formula; space group; case; method; remark; result; experiment
ScCu2Si; Cmcm; neutral Si-on-Cu antisite, simulation box of 32 atoms; HISS; -; electronic density of states near the Fermi level (within about 0.4 eV) 0.226 states/eV per atom; -
MgPt3; Pm-3m; (111) surface, 4.5 Å film; SCAN+rVV10; doubtful: it includes the strain energy of another functional's geometry; surface energy γ 2.0 J/m²; -
distrontium cuprate (Sr2CuO3); Immm; -; BEEF-vdW; -; electronic density of states near the Fermi level (within about 0.4 eV) 0.132 states/eV per atom; -
Cu4Al2InGaO8; C2/m; -; DFT-r2SCAN; -; conduction-band effective mass 0.57 m_0; -
In3Ga4PAs6; Cm; substitutional Zn impurity at the Ga site (site 3 of 4), site fraction 1/12; DFT-HSE06; -; "calculated widest gap in the density of states around E_F 0.520 eV; calculated gap between the highest occupied and lowest unoccupied levels 0.000 eV"; -
ZrS2I2; P-1; ultrathin sheet, 3L; HSE06+D3; -; "average nearest-neighbor distance 2.510 Å; thickness excluding van der Waals radii 18.09 Å; mean interlayer spacing ⟨d⟩ 7.070 Å"; -
CaSr3Pd; Fmm2; -; DFT-r2SCAN; -; calculated E_g 0.0 eV; -
AlNbCN; P3m1; neutral N-on-Al antisite (next to 4 C), 36-site supercell, all Δμ = 0 relative to the elemental phases; r2SCAN+SOC; doubtful: it includes the strain energy of another functional's geometry; energy of formation 5.7 eV; -
Fr2KYBr6; Fm-3m; neutral K-on-Fr antisite, 40-site supercell, all Δμ = 0 relative to the elemental phases; DFT-PBEsol; -; energy of formation 0.5 eV; -
In4Ga3P6As; R3m; substitutional Ge impurity at the Ga site (site 1 of 3), site fraction 1/9; PET-MAD-S 1.6 (machine-learned potential); -; ΔE_sub 1.2 eV; -
Co4SiGe; Pmc2_1; -; DFT-r2SCAN; -; "electronic density of states near the Fermi level (within about 0.4 eV) 0.706 states/eV per atom; DOS spin polarization near E_F -40.04 %; largest on-site spin moment 1.140 Bohr magnetons"; -
SbAs3Te3; Cm; -; MS0; doubtful: it includes the strain energy of another functional's geometry; E_mix (ref. Sb4Te3 and As4Te3, both R-3m) 0.706 meV per atom; -
Cu3SbSe4; I-42m; -; DFT-r2SCAN; -; "a 5.662 Å; c 11.30 Å"; a = 5.645 Å (famatinite)
zirconium oxide (ZrO2); C2/m; (001) slab, d_slab = 13.0 Å; DFT-HSE06; -; calculated lowest direct bandgap 5.771 eV; bulk ZrO2 (monoclinic, P21/c): smallest direct gap 5.3 eV (electron energy loss spectroscopy)
Ag4Sc4Cd3InAl4; Immm; -; PET-MAD-S 1.6 (machine-learned potential); -; bulk elastic modulus 74 GPa; -
ErPd2Sn; -; (110) surface slab, ≈9 Å thick, Er → Y substitution at the outermost Er sites; DFT-PBEsol; -; largest on-site spin moment 2.566 Bohr magnetons; -
Mg4Y3Cu2; C2/m; -; PET-OMAD-S (machine-learned potential); -; ΔE_f -0.1 eV atom⁻¹; -
Ti3Mo(110); Imma; d_slab = 9.0 Å; DFT-r2SCAN; -; WF 4.4 eV; -
FrCuAs; C2/m; -; PET-MAD-S 1.6 (machine-learned potential); -; bulk elastic modulus 25 GPa; -
Sc4P3N; Pm-3m; -; DFT-r2SCAN; -; ΔE_f -1.5 eV atom⁻¹; -
RaCa2As2(11-20); P-3m1; d_slab = 9.7 Å; MS0; -; electron affinity 2.2 eV; -
cobalt dibromide (CoBr2); P-3m1; ultrathin sheet, 2L; r2SCAN+rVV10; -; largest on-site spin moment 2.606 Bohr magnetons; -
Fe3Pd5; P4/mmm; -; DFT-PBEsol; without LO-TO splitting; highest-frequency Γ mode without LO–TO splitting 264 cm^-1; -
HfRuSi; Pnma; -; DFT-r2SCAN; -; electronic density of states near the Fermi level (within about 0.4 eV) 0.362 states/eV per atom; -